DFT results

Ir2LiNaO6 (space group R3, #146) | DFT (LDA) | electronic DOS in a window of about ±0.2 eV centered on the Fermi energy: 0.578 states/eV per atom
Al2NiSc (space group Cmcm, #63) | DFT-PBEsol | electronic DOS in a window of about ±0.2 eV centered on the Fermi energy: 0.446 states/eV per atom
Ni4Ti3 (space group I4/mmm, #139) | BEEF-vdW | electronic DOS in a window of about ±0.2 eV centered on the Fermi energy: 1.127 states/eV per atom
Cu4Pt3 (space group R3m, #160), +3% biaxial strain in the (10-10) plane | DFT (r2SCAN) | electronic DOS in a window of about ±0.2 eV centered on the Fermi energy: 0.474 states/eV per atom | E_strained − E_unstrained: 23.02 meV per atom | mean biaxial stress (tension positive): 8.768 GPa
BaAuSn (space group P63/mmc) | PBEsol+D3(BJ) | electronic DOS in a window of about ±0.2 eV centered on the Fermi energy: 1.078 states/eV per atom
TmCd3 (space group Pm-3m) | HISS | electronic DOS in a window of about ±0.2 eV centered on the Fermi energy: 0.436 states/eV per atom | spin polarisation in the vicinity of the Fermi level: 4.11 % | maximum site-projected spin moment: 1.040 μ_B
D022 NbPd3, at 8 GPa | hybrid DFT (HSE06) | electronic DOS in a window of about ±0.2 eV centered on the Fermi energy: 0.314 states/eV per atom | mean Fermi speed: 6.317 10⁵ m/s
BaSb2Zn (space group P4/nmm, #129), +2.4% biaxial strain in the (001) plane, other dimensions held | r2SCAN+SOC (remark: doubtful) | electronic DOS in a window of about ±0.2 eV centered on the Fermi energy: 0.145 states/eV per atom
GaMg3Y4 (space group P4/mmm, #123) | DFT-PBEsol | electronic DOS in a window of about ±0.2 eV centered on the Fermi energy: 0.959 states/eV per atom
I6NbZr (space group P-31m, #162), on the lattice of ZrVI6 | r2SCAN+D3(BJ) (remark: doubtful: a missing or small moment may come from starting with too little spin, or none) | electronic DOS in a window of about ±0.2 eV centered on the Fermi energy: 1.144 states/eV per atom
FeCu7 (space group Fm-3m) | r2SCAN+rVV10 (remark: not the ground state) | electronic DOS in a window of about ±0.2 eV centered on the Fermi energy: 0.822 states/eV per atom | spin polarisation in the vicinity of the Fermi level: -64.42 % | maximum site-projected spin moment: 2.966 μ_B
FeGe2 (space group I4/mcm, #140), -0.75% uniaxial strain along [001] | WC | electronic DOS in a window of about ±0.2 eV centered on the Fermi energy: 0.473 states/eV per atom | spin polarisation in the vicinity of the Fermi level: -14.05 % | maximum site-projected spin moment: 1.284 μ_B [expt.: unstrained FeGe2 (I4/mcm): ordered moment 1.2 μB (for Fe)]